Calculated properties

| compound | symmetry | case | theory | remark | top optical phonon [cm⁻¹] | lab value |
|---|---|---|---|---|---|---|
| In2ScN3 | Cmc21 | - | PET-OMat-S+D3(BJ) (machine-learned potential) | without LO-TO splitting | 592 | - |
| CeB6 (cerium hexaboride) | #221 | -0.5% uniaxial strain along [111] | SevenNet-l3i5 (machine-learned potential) | without LO-TO splitting | 1368 | unstrained CeB6 (Pm-3m): highest zone-centre phonon 1271 cm⁻¹ (single crystal, 300 K, Raman scattering) |